First-principles data

SevenNet-l3i5 (machine-learned potential) predicts that ZrNbSr2O6 [P4/mmm] has a G_VRH of 69.78 GPa, an aggregate Young's modulus Y (VRH) of 182.0 GPa, a C11 of 311.6 GPa, a C12 of 79.13 GPa, a C13 of 76.47 GPa and a C33 of 304.5 GPa.
PET-OMat-S (machine-learned potential) predicts that MoNbGe2Si2 [F222] has a G_VRH of 105.5 GPa, an aggregate Young's modulus Y (VRH) of 261.9 GPa, a VRH Poisson's ratio of 0.241, a vL (polycrystal) of 6.577 km/s, a shear sound speed (polycrystalline) of 3.840 km/s and a Debye temperature from elastic constants of 513.0 K.
MACE-MPA-0 (machine-learned potential) predicts that lead(II) metasilicate (PbSiO3) [Pm-3m] (lattice fixed to that of PbGeO3) has a G_VRH of 46.67 GPa, an aggregate Young's modulus Y (VRH) of 123.8 GPa, a C11 of 123.3 GPa, a C12 of 116.9 GPa, a C44 of 140.3 GPa and a VRH Poisson's ratio of 0.327. Measurements on unstrained PbSiO3 (amorphous) find a Young's modulus of 44.08 GPa.
PET-MAD-S 1.6 (machine-learned potential) predicts that Li2RhAl [F-43m] has a G_VRH of 38.54 GPa, an aggregate Young's modulus Y (VRH) of 100.0 GPa, a C11 of 109.3 GPa, a C12 of 69.18 GPa, a C44 of 59.58 GPa and a VRH Poisson's ratio of 0.298.
PET-MAD-S 1.6 (machine-learned potential) gives WTaCN [Pmn21] a G_VRH of 193.7 GPa and an aggregate Young's modulus Y (VRH) of 475.3 GPa.
r2SCAN gives SnSiGe2 [P-4m2] (remark: doubtful: differences from other cells or methods may come from unequal k-meshes, smearings or other settings) a G_VRH of 47.02 GPa, an aggregate Young's modulus Y (VRH) of 114.5 GPa, a C11 of 137.5 GPa, a C12 of 19.56 GPa, a C13 of 44.31 GPa and a C33 of 116.5 GPa.
PBEsol gives AgH [P63mc] a G_VRH of 24.00 GPa, an aggregate Young's modulus Y (VRH) of 66.42 GPa, a C11 of 127.1 GPa, a C12 of 81.31 GPa and a C13 of 76.56 GPa.
PBEsol predicts that SnSi5 [P3m1] has a G_VRH of 46.44 GPa, an aggregate Young's modulus Y (VRH) of 116.5 GPa, a C11 of 142.6 GPa, a C12 of 51.02 GPa, a C13 of 39.44 GPa and a C33 of 167.4 GPa.
GFN1-xTB (tight binding) predicts that AlGa5P4As2 [P3m1] has a G_VRH of 27.55 GPa, an aggregate Young's modulus Y (VRH) of 71.29 GPa, a C11 of 84.83 GPa, a C12 of 38.14 GPa, a C13 of 34.81 GPa and a C33 of 144.8 GPa.
r2SCAN+D3(BJ)-ATM gives cadmium dichloride (CdCl2) [R-3m] a G_VRH of 10.67 GPa, an aggregate Young's modulus Y (VRH) of 27.46 GPa, a C11 of 58.36 GPa, a C12 of 22.18 GPa and a C13 of 10.40 GPa.
r2SCAN predicts that fcc chromium(II) hydride (remark: not the ground state; doubtful) has a G_VRH of 64.16 GPa, an aggregate Young's modulus Y (VRH) of 151.6 GPa, a C11 of 161.2 GPa, a C12 of 38.41 GPa, a C44 of 66.09 GPa and a VRH Poisson's ratio of 0.181.
r2SCAN gives Cu2SrS2 [I4/mmm] (lattice fixed to that of BaCu2S2) a G_VRH of 15.17 GPa, an aggregate Young's modulus Y (VRH) of 41.65 GPa, a C11 of 120.1 GPa, a C12 of 6.16 GPa and a C13 of 32.66 GPa.
MACE-MPA-0 (machine-learned potential) gives Cd2MnS3 [I-4m2] a G_VRH of 13.56 GPa, an aggregate Young's modulus Y (VRH) of 37.43 GPa, a highest phonon frequency at q = 0 for the cell used in the calculation of 282.4 cm⁻¹, a VRH Poisson's ratio of 0.380, a vL (polycrystal) of 4.080 km/s and a shear sound speed (polycrystalline) of 1.796 km/s.
r2SCAN gives zinc-blende GaSb [F-43m] a G_VRH of 35.31 GPa, an aggregate Young's modulus Y (VRH) of 86.94 GPa, a C11 of 86.89 GPa, a C12 of 37.38 GPa and a C44 of 44.79 GPa. Experiment gives it a shear modulus of 34 GPa (polycrystal, 298 K), a Young's modulus of 88 GPa (zincblende, isotropic polycrystal average), a C11 of 88.39 GPa (298 K, ultrasonic wave velocities), a C12 of 40.4 GPa (cubic, 298 K) and a C44 of 43.16 GPa (298 K, ultrasonic wave velocities).
SevenNet-l3i5 (machine-learned potential) predicts that magnesium diselenite (MgSe2O5) [C2/c] has a G_VRH of 23.96 GPa, an aggregate Young's modulus Y (VRH) of 59.43 GPa, a VRH Poisson's ratio of 0.240, a vL (polycrystal) of 4.263 km/s, a shear sound speed (polycrystalline) of 2.493 km/s and a Debye temperature from elastic constants of 340.5 K.
PBEsol predicts that Pb3SSeTe [P3m1] has a G_VRH of 29.46 GPa, an aggregate Young's modulus Y (VRH) of 74.37 GPa, a C11 of 89.97 GPa, a C12 of 27.06 GPa and a C13 of 40.48 GPa.